monoclinic Al₄Ni₅Se₁₂ in P2/m, no. 10 by r2SCAN+rVV10 → mean atomic volume 21 Å3/atom
monoclinic C₂Sr by r2SCAN meta-GGA → mean atomic volume 19 Å3/atom [expt.: volume 19.25 Å³/atom (diffraction)]